When monoclinic Al2Ca3Ga4 in C2/m, #12 is calculated with SOGGA11, the volume per atom is 24.3 Å^3/atom.
We ran rVV10 on monoclinic Te4VW in Cm, #8 and found that its volume per atom is 26.0 Å^3/atom.
When HgP2 in P63/mmc (+2% biaxial strain in the (0001) plane) is calculated with rev-vdW-DF2, the volume per atom is 23.3 Å^3/atom.
We ran r²SCAN+D3(BJ) on triclinic C10H12Cl2AgN4O2 in P-1, #2 (at 6 GPa) and found that its volume per atom is 8.5 Å^3/atom.
When monoclinic Ir4Ni in C2/m, #12 (at 8 GPa) is calculated with CHGNet 0.3.0 (machine-learned potential), the volume per atom is 13.6 Å^3/atom.
We ran r2SCAN on orthorhombic Na2SeO4 (disodium selenate) in Cmcm, #63 (+0.75% uniaxial strain along [010]) and found that its volume per atom is 13.7 Å^3/atom. Measurements on unstrained Na2SeO4 (Fddd) find a volume of 13.94 Å³/atom (diffraction).
We ran EAM (force field) on orthorhombic Ni5Pd3 in Cmmm, #65 and found that its volume per atom is 12.6 Å^3/atom.
We ran rev-vdW-DF2 on orthorhombic CI4 (tetraiodomethane) in Cmc21, #36 and found that its volume per atom is 38.7 Å^3/atom.
We ran rVV10 on monoclinic C2N4O4Te3 in C2/c, #15 (+3% uniaxial strain along [100]) and found that its volume per atom is 17.6 Å^3/atom.
We ran SevenNet-0 (machine-learned potential) on tetragonal HfInPt9Ti in I4/mmm, #139 (at 8 GPa) and found that its volume per atom is 15.7 Å^3/atom.
We ran MEAM (force field) on MnCoNi14 in Amm2 (-2.4% uniaxial strain along [010]) and found that its volume per atom is 10.9 Å^3/atom.
When chalcopyrite magnesium germanium diphosphide (at 1.5 GPa) is calculated with r2SCAN, the volume per atom is 21.6 Å^3/atom.
We ran r2SCAN on tetragonal Ba4In in I4/m, #87 and found that its volume per atom is 54.5 Å^3/atom.
We ran CHGNet 0.3.0 (machine-learned potential) on monoclinic AsBaLaNiO6 in Cm, #8 and found that its volume per atom is 12.6 Å^3/atom.
We ran optPBE-vdW on trigonal Se5TeTi2Zr in P3m1, #156 (-1.5% biaxial strain in the (0001) plane) and found that its volume per atom is 24.6 Å^3/atom.
We ran PBEsol on Ca3Ag3AsP2 in P-6 and found that its volume per atom is 19.6 Å^3/atom.